- Zn8Te7S [P3m1]: r2SCAN meta-GGA lattice thermal conductivity at 300 K, averaged over x, y and z 9.046 W/mK, lattice thermal conductivity perpendicular to the c axis at 300 K 8.968 W/mK, c-axis lattice thermal conductivity at 300 K 9.203 W/mK, lattice thermal conductivity (κxx + κyy + κzz)/3 at 300 K with one isotope per element 9.331 W/mK
- wurtzite boron arsenide, ε_biax = -0.5% in the (10-10) plane: PET-OMat-S (machine-learned potential) lattice thermal conductivity at 300 K, averaged over x, y and z 848.4 W/mK, lattice thermal conductivity perpendicular to the c axis at 300 K 906.2 W/mK, c-axis lattice thermal conductivity at 300 K 732.6 W/mK, lattice thermal conductivity (κxx + κyy + κzz)/3 at 300 K with one isotope per element 953.6 W/mK; vs experiment: unstrained BAs (cubic, F-43m): thermal conductivity 1300 W/(m K); unstrained BAs (zincblende, F-43m): thermal conductivity 1300 W/(m K) (single crystal, 298 K, nearly defect-free)
- K2Mg2AsP [P4mm], 1:1 superlattice: PET-OMAD-S (machine-learned potential) lattice thermal conductivity at 300 K, averaged over x, y and z 2.778 W/mK, lattice thermal conductivity perpendicular to the c axis at 300 K 3.534 W/mK, c-axis lattice thermal conductivity at 300 K 1.264 W/mK, lattice thermal conductivity (κxx + κyy + κzz)/3 at 300 K with one isotope per element 2.812 W/mK
- Ga2S2Te [I41md]: PET-OMAD-S+D3(BJ) (machine-learned potential) lattice thermal conductivity at 300 K, averaged over x, y and z 1.473 W/mK, lattice thermal conductivity perpendicular to the c axis at 300 K 1.477 W/mK, c-axis lattice thermal conductivity at 300 K 1.464 W/mK, lattice thermal conductivity (κxx + κyy + κzz)/3 at 300 K with one isotope per element 1.488 W/mK
- HfTiSi2O8 [C222]: PET-MAD-S 1.6+D3(BJ) (machine-learned potential) lattice thermal conductivity at 300 K, averaged over x, y and z 4.098 W/mK, lattice thermal conductivity (κxx + κyy + κzz)/3 at 300 K with one isotope per element 4.104 W/mK
- Al3PAsSb [P3m1], ε_biax = +1.6% in the (11-20) plane: PET-OMat-S (machine-learned potential) lattice thermal conductivity at 300 K, averaged over x, y and z 24.29 W/mK, lattice thermal conductivity perpendicular to the c axis at 300 K 28.23 W/mK, c-axis lattice thermal conductivity at 300 K 16.39 W/mK, lattice thermal conductivity (κxx + κyy + κzz)/3 at 300 K with one isotope per element 24.60 W/mK
- Si2S3O [C2]: DFT (PBEsol) lattice thermal conductivity at 300 K, averaged over x, y and z 11.16 W/mK, lattice thermal conductivity (κxx + κyy + κzz)/3 at 300 K with one isotope per element 11.29 W/mK
- B1 calcium selenide: DFT (PBEsol) lattice thermal conductivity at 300 K, averaged over x, y and z 15.13 W/mK, lattice thermal conductivity (κxx + κyy + κzz)/3 at 300 K with one isotope per element 16.47 W/mK
- BeCd2ZnTe4 [R3m]: DFT (PBEsol) (remark: doubtful: two programs disagree under PBEsol) lattice thermal conductivity at 300 K, averaged over x, y and z 3.855 W/mK, lattice thermal conductivity (κxx + κyy + κzz)/3 at 300 K with one isotope per element 3.950 W/mK
- K2NiF4-type Rb2ZnF4 [I4/mmm]: r2SCAN meta-GGA lattice thermal conductivity at 300 K, averaged over x, y and z 2.264 W/mK, lattice thermal conductivity perpendicular to the c axis at 300 K 2.656 W/mK, c-axis lattice thermal conductivity at 300 K 1.478 W/mK, lattice thermal conductivity (κxx + κyy + κzz)/3 at 300 K with one isotope per element 2.268 W/mK
- magnesium indium oxide [R3m]: PET-OMat-S (machine-learned potential) lattice thermal conductivity at 300 K, averaged over x, y and z 13.01 W/mK, lattice thermal conductivity perpendicular to the c axis at 300 K 13.30 W/mK, c-axis lattice thermal conductivity at 300 K 12.43 W/mK, lattice thermal conductivity (κxx + κyy + κzz)/3 at 300 K with one isotope per element 13.04 W/mK
- 4H-tin disulfide, under 2 GPa pressure: PET-OMAD-S+D3(BJ) (machine-learned potential) lattice thermal conductivity at 300 K, averaged over x, y and z 11.35 W/mK, lattice thermal conductivity perpendicular to the c axis at 300 K 15.02 W/mK, c-axis lattice thermal conductivity at 300 K 3.995 W/mK, lattice thermal conductivity (κxx + κyy + κzz)/3 at 300 K with one isotope per element 11.76 W/mK; vs experiment: SnS2 (P-3m1): thermal conductivity 3.45 W/(m K) (nanostructure, 16 nm, in the basal plane, 295 K, microfabricated thermoelectric measurement platform)